Task: estimate the DFT-PBEsol result for AuInSn2 [P4mm].
Answer: lowest zone-centre optic mode frequency (negative when imaginary) 38.72 1/cm

Q: What does SevenNet-l3i5 (machine-learned potential) give for FeB-type TiSi [Pnma]?
A: The V/N is 14.9 A^3/atom.

Task: estimate the DFT (r2SCAN) result for AcScTeO6 [P312] (+1% uniaxial strain along [0001]).
Answer: calculated smallest valence-to-conduction band gap at the same k-point 3.670 eV

Task: estimate the DFT (r2SCAN) result for VB3 [R-3m] (on the lattice of WB3) (remark: without LO-TO splitting).
Answer: ω_max(Γ) 905 1/cm

Task: estimate the AK13 result for Rb2AuAs [Cmcm] (on the lattice of Cs2AuAs).
Answer: relative permittivity εr (electronic contribution, averaged over directions) 4.680 and directionally averaged long-wavelength refractive index 2.163

Task: estimate the AM05 result for K4SiGeSb4 [I222].
Answer: formation energy -0.28 eV per atom

Task: estimate the hybrid DFT (HSE06) result for Sn3Zn2SeSTe3 [Cm].
Answer: density ρ 5.180 g cm⁻³, mean distance to the closest neighbouring atom 2.623 Å, lattice parameter along the a axis 17.32 Å, unit-cell edge length b 4.118 Å, lattice constant c 11.00 Å and angle β between the conventional lattice vectors a and c 126.7 deg

Task: estimate the DFT-PBEsol result for LiCu2VS4 [P-42m] (remark: doubtful).
Answer: harmonic average of the effective mass of holes over crystal directions 0.814 m_0

Q: What does DFT (LDA) give for Pt2AgGa [P4/mmm]?
A: The formation energy is -0.40 eV per atom.

Task: estimate the rev-vdW-DF2 result for selenium disulfide [C2] (+1% uniaxial strain along [010]) (remark: doubtful: it relaxed to a cell whose proportions differ from the given one's by over 8%).
Answer: V/N 24.4 A^3/atom

Q: What does HISS give for rutile tin dioxide [P4_2/mnm] (+3.6% biaxial strain in the (110) plane)?
A: The calculated smallest valence-to-conduction band gap at the same k-point is 3.206 eV.
When unstrained SnO2 (tetragonal, P42/mnm) is measured, the band gap is 3.54 eV (300 K).

Task: estimate the hybrid DFT (HSE06) result for cubic copper nitride (-1.5% uniaxial strain along [111]).
Answer: V/N 13.9 A^3/atom
When unstrained Cu3N (Pm-3m) is measured, the volume is 13.87 Å³/atom (diffraction).

Q: What does PET-MAD-S 1.6 (machine-learned potential) give for Zn3WN4 [I-42m]?
A: The elastic stiffness constant C44 is 92.04 GPa, the Poisson's ratio (Voigt–Reuss–Hill average) is 0.306, the polycrystalline longitudinal sound velocity is 5.765 km s⁻¹, the polycrystalline shear wave velocity is 3.045 km s⁻¹ and the θD from the mean sound velocity is 441.6 K.

Q: What does DFT (r2SCAN) give for Ba2MgS3 [P-3m1]?
A: The harmonic average of the effective mass of holes over crystal directions is 0.589 m_0.

Task: estimate the hybrid DFT (HSE06) result for Ba2Au [P-3m1].
Answer: electronic DOS in a window of about ±0.2 eV centered on the Fermi energy 0.693 states/eV per atom, mean Fermi velocity ⟨vF⟩ 4.916 10⁵ m/s, polycrystalline shear modulus in the Voigt-Reuss-Hill approximation 5.57 GPa, Young's modulus E in the Hill approximation 14.39 GPa, elastic stiffness constant C11 25.42 GPa and elastic stiffness constant C12 8.39 GPa

Task: estimate the hybrid DFT (HSE06) result for AgCu2I4 [I-4].
Answer: lowest zone-centre optic mode frequency (negative when imaginary) 38.54 1/cm

Q: What does hybrid DFT (HSE06) give for YZrCu2Ga2 [P-6m2]?
A: The V/N is 18.1 A^3/atom.

Q: What does DFT-PBEsol give for Ta2Pd3Ag [P4mm]?
A: The formation energy is -0.26 eV per atom.

Q: What does PET-OMAD-S (machine-learned potential) give for AuCu4InSn2 [Pmm2]?
A: The V/N is 17.7 A^3/atom.

Q: What does PET-MAD-S 1.6 (machine-learned potential) give for MgBe3H4F4 [C2]?
A: The formation energy is -1.77 eV per atom.

Task: estimate the hybrid DFT (HSE06) result for Mg3Zn3S2Te2Se2 [Cm].
Answer: Mg3Zn3S2Te4–Mg3Zn3S2Se4 mixing energy (Cm endmembers as reference) 25.20 meV/atom

Q: What does DFT (r2SCAN) give for potassium metagallate [P6_3/mmc]?
A: The conduction-band effective mass is 0.34 m_0.

Q: What does PET-OMAD-S (machine-learned potential) give for SrAuCuSi2 [I-4m2] (+1.6% uniaxial strain along [001])?
A: The lowest zone-centre optic mode frequency (negative when imaginary) is 73.19 1/cm.

Q: What does DFT-PBEsol give for CaLaZn2As2 [P-3m1]?
A: The c-axis resistivity scaling figure of merit (ρ0λ) is 17.62 10⁻¹⁶ Ω m², the Poisson's ratio (Voigt–Reuss–Hill average) is 0.225, the polycrystalline longitudinal sound velocity is 4.425 km s⁻¹, the polycrystalline shear wave velocity is 2.637 km s⁻¹ and the θD from the mean sound velocity is 311.9 K.

Task: estimate the DFT-PBEsol result for CaBePH [P3m1].
Answer: bulk modulus B0 75 GPa

Q: What does PET-OMat-S (machine-learned potential) give for Sn3Ge2SiN8 [R3m] (at 1.5 GPa)?
A: The lattice thermal conductivity at room temperature, averaged over x, y and z is 14.66 W/(m·K), the lattice thermal conductivity perpendicular to the c axis at room temperature is 11.62 W/(m·K), the c-axis lattice thermal conductivity at room temperature is 20.74 W/(m·K) and the directionally averaged lattice thermal conductivity at room temperature without isotope scattering is 15.41 W/(m·K).

Q: What does DFT (LDA) give for CaAg2In [P4/mmm]?
A: The electronic DOS in a window of about ±0.2 eV centered on the Fermi energy is 0.446 states/eV per atom.

Q: What does hybrid DFT (HSE06) give for In2Ga5P7 [R3m]?
A: The formation energy is -0.44 eV per atom.

Task: estimate the DFT (r2SCAN) result for InGa2NPAs [P1].
Answer: formation energy -0.27 eV per atom

Q: What does DFT-PBEsol give for Mg6ZnSn [Amm2] (remark: doubtful: it relaxed to a cell whose proportions differ from the given one's by over 8%)?
A: The room-temperature resistivity is 15.1 μΩ·cm.

Q: What does DFT (r2SCAN) give for L21 MnCo2Al (remark: without LO-TO splitting)?
A: The ω_max(Γ) is 356 1/cm.

Q: What does DFT-PBEsol give for barium oxide [P6_3/mmc]?
A: The V/N is 24.4 A^3/atom.